With hybrid DFT (HSE06), we obtain for tetragonal Mg4Ga4P3N (I4mm) a V/N of 17.9 Å³/atom.

Calculations on rhombohedral ZnCrF6 (R-3) with LDA+U (remark: doubtful: it relaxed to a cell whose proportions differ from the given one's by over 8%) yield a V/N of 10.6 Å³/atom.

With DFT (LDA), we obtain for tetragonal NaZn2AlO4 (I-42m) a V/N of 11.3 Å³/atom.

With DFT (LDA), we obtain for rhombohedral BaPdCuAl (R3m) a V/N of 22.5 Å³/atom.

With DFT (r2SCAN), we obtain for tetragonal PtCu2Al (P4/mmm) a V/N of 13.0 Å³/atom.

With PET-OMat-S (machine-learned potential), we obtain for Ga3AlSeTe2S3 (Cm) a V/N of 26.9 Å³/atom.

With MS0, we obtain for tetragonal TaNb2Al (P4/mmm) a V/N of 17.2 Å³/atom.

Calculations on rhombohedral La4Mg3Ga (R-3m) (at 1 GPa) with BEEF-vdW yield a V/N of 29.4 Å³/atom.

With DFT (r2SCAN), we obtain for CdZnS2 (P-4m2) (+1.6% uniaxial strain along [001]) a V/N of 22.4 Å³/atom.

Calculations on monoclinic cobalt diarsenide (-0.5% uniaxial strain along [010]) with DFT (r2SCAN) yield a V/N of 15.3 Å³/atom. When unstrained CoAs2 (P21/c) is measured, the volume is 15.42 Å³/atom (diffraction).

Calculations on tetragonal Ru2FePd5 (I4/mmm) with DFT (PBEsol) (remark: not the ground state) yield a V/N of 13.9 Å³/atom.

Calculations on LaMg2Cu2 (I4/mmm) with MACE-MPA-0 (machine-learned potential) yield a V/N of 21.5 Å³/atom.

Calculations on hexagonal BaMgOS (P6_3mc) with SevenNet-l3i5 (machine-learned potential) yield a V/N of 23.2 Å³/atom.

With hybrid DFT (HSE06), we obtain for Mg2CdZnO4 (I-42m) a V/N of 12.8 Å³/atom.

Calculations on hexagonal ScZn2 (P6/mmm) (-1% biaxial strain in the (0001) plane) with DFT (PBEsol) yield a V/N of 16.4 Å³/atom.

Calculations on trigonal La2Ir (P-3m1) with rev-vdW-DF2 yield a V/N of 33.8 Å³/atom.

Calculations on rhombohedral Cd6ZnTe7 (R3m) with DFT (r2SCAN) yield a V/N of 34.3 Å³/atom.

Calculations on triclinic KGaGeSe3S (P1) with PBEsol+D3(BJ) yield a V/N of 26.8 Å³/atom.

Calculations on cubic Mg3ZrAu4 (Im-3m) with PET-OMat-S (machine-learned potential) yield a V/N of 18.8 Å³/atom.

With MACE-MPA-0 (machine-learned potential), we obtain for TiNiCuAl (F-43m) a V/N of 13.2 Å³/atom.

Calculations on monoclinic MgBi2F8 (C2/m) with DFT (r2SCAN) yield a V/N of 14.3 Å³/atom.

With DFT (PBEsol), we obtain for rhombohedral magnesium carbodiimide (MgCN2) (R-3m) (+1% uniaxial strain along [0001]) a V/N of 10.9 Å³/atom.

Calculations on monoclinic Ba2Cu2STeSe (Cm) (+1% biaxial strain in the (001) plane) with PET-MAD-S 1.6 (machine-learned potential) yield a V/N of 26.3 Å³/atom.

Calculations on monoclinic RbAuSeTe2 (C2/c) with hybrid DFT (HSE06) yield a V/N of 37.0 Å³/atom.

Calculations on rhombohedral Fe5Al2 (R-3m) with DFT (PBEsol) yield a V/N of 11.6 Å³/atom.

With PBEsol+D3, we obtain for vacancy-ordered double perovskite rubidium hexabromotellurate(IV) (Fm-3m) a V/N of 32.1 Å³/atom.

With HISS, we obtain for tetragonal In2AlNSb2 (I-4m2) a V/N of 25.0 Å³/atom.

With hybrid DFT (HSE06), we obtain for Fr6S2IBr (P-6m2) a V/N of 56.6 Å³/atom.

Calculations on trigonal LiScTe2 (P-3m1) with DFT (PBEsol) yield a V/N of 24.7 Å³/atom.

With DFT (PBEsol), we obtain for triclinic NaCuHgSnSSe3 (P1) a V/N of 26.0 Å³/atom.

With PET-OMat-S (machine-learned potential), we obtain for D022 NbPd3 (I4/mmm) a V/N of 15.7 Å³/atom. As measured, NbPd3 (I4/mmm) has a volume of 14.90 Å³/atom (diffraction).

Calculations on B3 beryllium telluride with r²SCAN+D3(BJ) yield a V/N of 22.2 Å³/atom.